Simulation summary

- NaInS2 [R-3m]: DFT-LDA volume 20 Å³ per atom [experimental value: volume = 20.76 Å³/atom (diffraction)]
- MoN4Zr3 [P-6m2]: GGA-PBE volume 12 Å³ per atom
- fcc Ir [Fm-3m], at 8 GPa: GGA-PBEsol volume 14 Å³ per atom [experimental value: Ir (Fm-3m) at ambient pressure: volume = 14.15 Å³/atom (diffraction)]
- rocksalt BaSe [Fm-3m], -3% [111] uniaxial strain: GGA-PBEsol volume 35 Å³ per atom [experimental value: unstrained BaSe (Fm-3m): volume = 35.94 Å³/atom (diffraction)]
- zincblende HgSe, at 6 GPa: MACE-MPA-0+D3(BJ) (machine-learned potential) volume 27 Å³ per atom [experimental value: HgSe (F-43m) at ambient pressure: volume = 28.15 Å³/atom (diffraction)]
- NTa [P-62m], at 9 GPa: DFT-LDA volume 11 Å³ per atom [experimental value: NTa (P-62m) at ambient pressure: volume = 11.34 Å³/atom (diffraction)]
- CNaOP [R3m]: r2SCAN meta-GGA (remark: doubtful) volume 20 Å³ per atom
- hcp Na: PET-OMAD-S (machine-learned potential) volume 36 Å³ per atom [experimental value: volume = 37.81 Å³/atom (5 K, diffraction)]